DFT (PBEsol) predicts that Re4S4Te3Se [R3m] (biaxial ε_∥ = -0.5%, (0001) plane) has a volume per atom of 20 Å3/atom.
MACE-MPA-0+D3(BJ) (machine-learned potential) gives AgNO3 [R-3c] a volume per atom of 14 Å3/atom. Experiment gives AgNO3 (Pbca) a volume of 12.97 Å³/atom (diffraction).
r²SCAN+rVV10 predicts that TiSnS3Te [P3m1] has a volume per atom of 23 Å3/atom.
DFT (PBEsol) predicts that In2SnBi2 [C2/m] (biaxial ε_∥ = +1%, (100) plane) has a volume per atom of 29 Å3/atom.
HSE06 hybrid DFT gives Ga4SnBi2Se [I-42m] a volume per atom of 30 Å3/atom.
DFT (PBEsol) predicts that ordered Al0.8Ga0.2N [Immm] (biaxial ε_∥ = -2.4%, (001) plane) has a volume per atom of 8 Å3/atom.
DFT-LDA gives In4PAsSb2 [P-4m2] a volume per atom of 30 Å3/atom.
DFT-LDA predicts that Ba2ZrPbO6 [I4/m] has a volume per atom of 15 Å3/atom.
vdW-DF-cx gives HfAlC2 [P4/mmm] (-1.2% uniaxial strain along [001]) a volume per atom of 11 Å3/atom.
DFT-LDA predicts that NaAgGa2S4 [I-4] has a volume per atom of 21 Å3/atom.
HISS gives Ti5Si [Cmmm] a volume per atom of 16 Å3/atom.
PBEsol+D3 predicts that ordered MgS0.5Te0.5 [I-42d] has a volume per atom of 27 Å3/atom.
PET-MAD-S 1.6 (machine-learned potential) gives LiCuAl2Se4 [I-4] a volume per atom of 22 Å3/atom.
HSE06 hybrid DFT predicts that Zn2SnO4 [Cmmm] has a volume per atom of 12 Å3/atom.
AM05 predicts that BeO2 [Pa-3] (+2% biaxial strain in the (001) plane) has a volume per atom of 7 Å3/atom.
HISS predicts that VNi5 [Cmmm] has a volume per atom of 11 Å3/atom.
HSE06 hybrid DFT gives Ca2MnO3 [P-3m1] a volume per atom of 13 Å3/atom.
DFT (PBEsol) gives Cu2TiSTe2 [C2/m] a volume per atom of 21 Å3/atom.
r2SCAN meta-GGA predicts that Sr3ZnMg3Si2 [P-62m] has a volume per atom of 26 Å3/atom.
rev-vdW-DF2 gives Ca4BiTeSBr [I-4m2] a volume per atom of 30 Å3/atom.
vdW-DF-cx gives TaGe [P2_13] a volume per atom of 17 Å3/atom.
HSE12s gives Sr2P [Pnnm] a volume per atom of 39 Å3/atom.
PET-OMat-S (machine-learned potential) predicts that TiNi2Si2 [I4/mmm] has a volume per atom of 13 Å3/atom.
r²SCAN+SOC gives YLuRu4Ge2Si2 [Amm2] a volume per atom of 17 Å3/atom.